First-principles data

Q: What does HSE06 give for tetragonal ordered MgMnSe0.5Te1.5 [P-4m2] (remark: not the ground state)?
A: The volume is 31.5 Å³/atom.

Task: estimate the PBEsol result for orthorhombic ordered MgS0.2Se0.8 [Immm].
Answer: transverse speed of sound in a polycrystal 3.412 km/s and elastic Debye temperature 416.7 K

Task: estimate the PET-OMat-S (machine-learned potential) result for trigonal ordered Ga1.5Al0.5NP [P3m1] (on the lattice of Ga3AlN2As2).
Answer: lowest optical phonon at the zone centre (negative if imaginary) 65.78 cm⁻¹

Q: What does PBEsol give for Pb7SSe5Te [R3m]?
A: The density is 8.301 g/cm³, the mean distance to the nearest neighbour is 3.042 Å, the lattice constant a is 4.328 Å, the lattice constant c is 74.17 Å and the mean distance from the Pb site to its first shell of neighbours is 3.051 Å.

Task: estimate the PBE0-1/3+SOC result for Al3PSb2 [Imm2].
Answer: calculated band gap 2.50 eV

Task: estimate the PET-OMAD-S+D3(BJ) (machine-learned potential) result for tetragonal ordered CuGa0.5Al0.5Te2 [I-42m] (remark: without LO-TO splitting).
Answer: top optical phonon 331 cm-1

Task: estimate the PET-OMat-S (machine-learned potential) result for tetragonal ordered Ti4FeZn0.5Cd0.5 [I4/mmm] (+1.5% uniaxial strain along [001]) (remark: without LO-TO splitting).
Answer: top optical phonon 330 cm-1

Q: What does SCAN+rVV10 give for tetragonal Na2AsF5 [I4mm]?
A: The hole mass (harmonic mean over directions) is 2.683 m_e.

Task: estimate the HSE06 result for monoclinic MoTi2C [C2/m] (remark: without LO-TO splitting).
Answer: top optical phonon 657 cm-1

Task: estimate the HSE06 result for Cs2AgI [P4/mmm].
Answer: lattice constant a 4.615 Å, lattice constant c 9.297 Å, density 4.198 g/cm³ and mean distance to the nearest neighbour 3.999 Å

Task: estimate the MVS result for orthorhombic CuNi [Pmmn].
Answer: density of states within about 0.4 eV of the Fermi level 0.963 states/eV per atom, spin polarisation near the Fermi level -69.02 % and largest spin moment on one atom 0.609 μB

Task: estimate the optB88-vdW result for trigonal Pd2LaCaAs2 [P-3m1].
Answer: energy of formation -1.15 eV/atom

Q: What does r2SCAN give for orthorhombic ordered Sr0.5Ca0.5TiO3 [Pmc2_1]?
A: The lattice constant a is 7.712 Å, the lattice constant b is 5.474 Å, the lattice constant c is 5.498 Å, the density is 4.571 g/cm³ and the mean distance to the nearest neighbour is 2.014 Å.

Q: What does HSE03 give for tetragonal SnAgMg6 [P4/mmm]?
A: The volume is 21.5 Å³/atom.

Q: What does HSE06 give for monoclinic PbSbO2I [P2_1/m]?
A: The volume is 25.0 Å³/atom.

Experiment gives Y2O3 (C2/m) a = 13.892, b = 3.494, c = 8.614 Å (synchrotron powder XRD, on the paper's own axes) and a density of 5.43 g/cm³ (monoclinic).
Task: estimate the r2SCAN result for monoclinic Y2O3 [C2/m].
Answer: lattice constant a 13.95 Å, lattice constant b 3.489 Å, lattice constant c 8.613 Å, density 5.454 g/cm³, mean distance to the nearest neighbour 2.234 Å and β of the conventional cell 100.2 °

Q: What does AM05 give for tetragonal SnAlCuSe4 [I-4]?
A: The volume is 24.8 Å³/atom.

In experiments on unstrained Mg2Si (Fm-3m), the highest zone-centre phonon is 267 cm⁻¹ (at 300 K).
Task: estimate the r2SCAN result for cubic Mg2Si [Fm-3m] (-1% biaxial strain in the (001) plane) (remark: without LO-TO splitting).
Answer: top optical phonon 295 cm-1

Q: What does PBEsol give for tetragonal Al2IrW3Ta2 [P4mm]?
A: The elastic constant C33 is 381.8 GPa, the elastic constant C44 is 89.47 GPa and the Poisson's ratio (Hill average) is 0.364.

As measured, SrO (NaCl type, Fm-3m) has a smallest direct gap of 5.79 eV (single crystal, 2 K, direct gap at X point).
Q: What does HISS give for zinc-blende SrO [F-43m]?
A: The calculated smallest direct gap is 5.507 eV.

Task: estimate the optB86b-vdW result for TaRhCoZn [I-4m2] (at 20 GPa).
Answer: volume 12.7 Å³/atom

Task: estimate the rSCAN result for cubic CoWTa2 [Fm-3m].
Answer: net moment 0.27 μB/atom

Task: estimate the HSE06 result for monoclinic Sr2CAs2BrI [Cm].
Answer: calculated band gap 1.72 eV

Task: estimate the PBEsol result for tetragonal Ni2PtMnN [P4/mmm].
Answer: elastic constant C33 389.6 GPa, elastic constant C44 82.97 GPa, largest spin moment on one atom 2.665 μB, Poisson's ratio (Hill average) 0.337, longitudinal speed of sound in a polycrystal 5.537 km/s and transverse speed of sound in a polycrystal 2.743 km/s